FeGa2Si (space group P63/mmc)
functional: HSE06 hybrid DFT
remark: without LO-TO splitting
ω_max(Γ): 378 1/cm

LuAl2Si2 (space group P-3m1)
functional: HSE06 hybrid DFT
remark: without LO-TO splitting
ω_max(Γ): 391 1/cm

BaSrPdAg (space group Amm2), -2% equibiaxial strain in (001)
functional: PET-OMat-S (machine-learned potential)
remark: without LO-TO splitting
ω_max(Γ): 118 1/cm

Pt5Au (space group P4/mmm), +1.2% equibiaxial strain in (001)
functional: r2SCAN meta-GGA
remark: without LO-TO splitting
ω_max(Γ): 183 1/cm

Cr3N2 (space group R-3m), uniaxially strained by -2.4% along [1-100]
functional: r2SCAN meta-GGA
remark: without LO-TO splitting
ω_max(Γ): 640 1/cm

HfPdSi (space group C2/m)
functional: PET-OMAD-S (machine-learned potential)
remark: without LO-TO splitting
ω_max(Γ): 462 1/cm

BaMgPdCd (space group R3m)
functional: GGA-PBEsol
remark: without LO-TO splitting
ω_max(Γ): 257 1/cm

ordered In0.25Ga0.75P0.75Sb0.25 (space group R3m), +0.5% equibiaxial strain in (0001)
functional: GFN1-xTB (tight binding)
remark: without LO-TO splitting
ω_max(Γ): 353 1/cm

Al3AsSb2 (space group I-4m2), uniaxially strained by +1.5% along [001]
functional: r2SCAN meta-GGA
remark: without LO-TO splitting
ω_max(Γ): 357 1/cm

w-BN, strained +1.5% in shear between [11-20] and [1-100]
functional: PET-OMat-S (machine-learned potential)
remark: without LO-TO splitting
ω_max(Γ): 1113 1/cm
measured: unstrained BN (hexagonal, AA' stacking, P63/mmc): highest zone-centre phonon = 1366 cm⁻¹ (Raman spectroscopy)

Ag2CdZrS4 (space group I-42m), -0.5% biaxial strain in the (100) plane
functional: PET-MAD-S 1.6 (machine-learned potential)
remark: without LO-TO splitting
ω_max(Γ): 364 1/cm

Cu2ZnGeTe4 (space group I-4), +0.5% equibiaxial strain in (110)
functional: GGA-PBEsol
remark: without LO-TO splitting
ω_max(Γ): 210 1/cm